Calculated properties

1. TlZnCl3 (No. 9), Te_Cl (site 2 of 3), 1 in every 18 substituted: HSE06 hybrid DFT calculated largest E_g near the Fermi energy 2.188 eV, calculated energy gap between occupied and unoccupied states 1.667 eV, total magnetization of the cell 1 μB, max. atomic spin moment m_s 0.464 μB
2. wurtzite ZnO (No. 186), Pt_Zn, 1 in every 18 substituted: r²SCAN+rVV10 calculated largest E_g near the Fermi energy 0.644 eV, calculated energy gap between occupied and unoccupied states 0.644 eV; vs experimental value: undoped ZnO (P63mc): band gap 3.2 eV (bulk)
3. Al2WO6 (No. 162), V_Al×, 27 atoms/cell: HSE06 hybrid DFT calculated largest E_g near the Fermi energy 1.177 eV, calculated energy gap between occupied and unoccupied states 0.681 eV, total magnetization of the cell 3 μB, max. atomic spin moment m_s 0.499 μB
4. RbCuCl3 (No. 15), Li_i×, 40 atoms/cell: r2SCAN meta-GGA calculated largest E_g near the Fermi energy 3.204 eV, calculated energy gap between occupied and unoccupied states 0.000 eV
5. Sr2MnGe2O7 (P-421m), N substituting for O (site 2 of 3), 1 in 28: DFT (PBEsol) calculated largest E_g near the Fermi energy 0.785 eV, calculated energy gap between occupied and unoccupied states 0.000 eV; vs experimental value: undoped Sr2MnGe2O7 (P-421m): band gap 3.5 eV (powder, diffuse reflectance)
6. Ba2CdPoO6 (No. 225), F_O, 1 in every 24 substituted: HLE17 calculated largest E_g near the Fermi energy 2.234 eV, calculated energy gap between occupied and unoccupied states 0.000 eV
7. MnPdO4 (No. 14), Cu_Pd, 1 in every 6 substituted: HSE06 hybrid DFT (remark: doubtful) calculated largest E_g near the Fermi energy 0.810 eV, calculated energy gap between occupied and unoccupied states 0.000 eV, total magnetization of the cell 1 μB, max. atomic spin moment m_s 2.887 μB
8. Cd8Se7Te (No. 6), V_Se× (site 2 of 5), 32 atoms/cell: HISS calculated largest E_g near the Fermi energy 2.301 eV, calculated energy gap between occupied and unoccupied states 2.301 eV
9. In2ZrF6 (No. 12), Br_F (site 1 of 2), 1 in every 18 substituted: HSE06 hybrid DFT calculated largest E_g near the Fermi energy 3.782 eV, calculated energy gap between occupied and unoccupied states 3.782 eV
10. Ba2CaAl2P4 (No. 2): HSE06 hybrid DFT calculated largest E_g near the Fermi energy 1.049 eV, calculated energy gap between occupied and unoccupied states 1.049 eV
11. MgCdIn4O8 (C2/m), Ge substituting for In (6-fold site), 1 in 8: r2SCAN meta-GGA calculated largest E_g near the Fermi energy 0.709 eV, calculated energy gap between occupied and unoccupied states 0.000 eV
12. Hg4SiSe6 (No. 9): sX-LDA calculated largest E_g near the Fermi energy 0.588 eV, calculated energy gap between occupied and unoccupied states 0.588 eV